Computed values

Sr5Mo2N7 in P-1, #2
functional: r2SCAN+rVV10
G-modulus: 36 GPa
tensile modulus: 92 GPa

YPd5Al2 in I4/mmm, #139
functional: r2SCAN+rVV10
G-modulus: 67 GPa
tensile modulus: 176 GPa

Ag5Hg4P8Cl5 in C2/m, #12
functional: r2SCAN+rVV10
G-modulus: 21 GPa
tensile modulus: 56 GPa

Dy3GaS6 in Cmc21, #36
functional: r2SCAN meta-GGA
G-modulus: 34 GPa
tensile modulus: 87 GPa

La3B2N4 in Immm
functional: r2SCAN meta-GGA
G-modulus: 79 GPa
tensile modulus: 200 GPa

Ti3Si2 in P4/mbm, #127
functional: r2SCAN meta-GGA
G-modulus: 113 GPa
tensile modulus: 271 GPa

Cs3SbS3 in P213, #198
functional: r2SCAN+rVV10
G-modulus: 6 GPa
tensile modulus: 16 GPa

Ca5Sn2 in Cccm
functional: r2SCAN meta-GGA
G-modulus: 19 GPa
tensile modulus: 48 GPa

Na4Sn2Bi5 in P2/m
functional: r2SCAN+rVV10
G-modulus: 8 GPa
tensile modulus: 22 GPa

Y4Te7 in P-42m
functional: r2SCAN+rVV10
G-modulus: 32 GPa
tensile modulus: 82 GPa

Co5GaB2 in Immm, #71
functional: r2SCAN meta-GGA
G-modulus: 99 GPa
tensile modulus: 256 GPa

Nb3Mo3SnSi in R3, #146
functional: r2SCAN meta-GGA
G-modulus: 111 GPa
tensile modulus: 285 GPa

Mg2HgZn2Se5 in Cmc21
functional: r2SCAN+rVV10
G-modulus: 20 GPa
tensile modulus: 53 GPa

corundum-type Ga2O3
functional: r2SCAN meta-GGA
G-modulus: 104 GPa
tensile modulus: 271 GPa
experiment: Ga2O3 (R-3c): Young's modulus 283.4 GPa (film, (0001) face, nanoindentation); Ga2O3 (β, C2/m): shear modulus 88 GPa (Voigt average from measured single-crystal stiffnesses)

BaMg2Sb2 in P-3m1, #164
functional: r2SCAN+rVV10
G-modulus: 28 GPa
tensile modulus: 68 GPa

Hf2Pt3 in Cmcm, #63
functional: r2SCAN+rVV10
G-modulus: 65 GPa
tensile modulus: 176 GPa

CoScTe in F-43m, #216
functional: DFT (PBEsol)
G-modulus: 74 GPa
tensile modulus: 186 GPa

TiSn2O4 in Pbam, #55, no spin
functional: r2SCAN+rVV10
G-modulus: 23.9 GPa
tensile modulus: 64.2 GPa

Hf2CuAl3 in R-3m, #166
functional: r2SCAN meta-GGA
G-modulus: 97 GPa
tensile modulus: 234 GPa

Sc2Ti3Ge4 in P21/c
functional: r2SCAN meta-GGA
G-modulus: 78 GPa
tensile modulus: 191 GPa

Sc2GaTe in P63/mmc, #194
functional: r2SCAN meta-GGA
G-modulus: 36 GPa
tensile modulus: 91 GPa

V6Si5 in Ibam, #72
functional: r2SCAN meta-GGA
G-modulus: 131 GPa
tensile modulus: 316 GPa

Al2Ge2O7 in P21/c, #14
functional: r2SCAN meta-GGA
G-modulus: 69 GPa
tensile modulus: 176 GPa

I-Cu2WS4 in I-42m
functional: r2SCAN+D4
G-modulus: 20 GPa
tensile modulus: 50 GPa

Ca4Pd5PtP6 in Immm
functional: r2SCAN meta-GGA
G-modulus: 47 GPa
tensile modulus: 125 GPa

ScHf2N3 in P-3m1
functional: r2SCAN meta-GGA
G-modulus: 183 GPa
tensile modulus: 443 GPa

MnPt5P in P4/mmm, #123
functional: r2SCAN meta-GGA
G-modulus: 78 GPa
tensile modulus: 210 GPa

hexagonal YGaO3 in P63cm, #185
functional: r2SCAN+rVV10
G-modulus: 80 GPa
tensile modulus: 210 GPa

Tl3Pb4Bi in Pmna, #53
functional: r2SCAN+rVV10
G-modulus: 9 GPa
tensile modulus: 25 GPa

half-Heusler TiNiSn
functional: r2SCAN meta-GGA
G-modulus: 77 GPa
tensile modulus: 194 GPa
experiment: shear modulus 67.5 GPa (half-Heusler, isotropic polycrystal, printed as c44, RUS), Young's modulus 171.6 GPa (half-Heusler, polycrystal, hot-pressed, RUS)

YMgSn in I4/mmm, #139
functional: r2SCAN meta-GGA
G-modulus: 43 GPa
tensile modulus: 104 GPa

ordered Hf0.5Ti1.5N in Amm2, #38
functional: r2SCAN meta-GGA
G-modulus: 113 GPa
tensile modulus: 287 GPa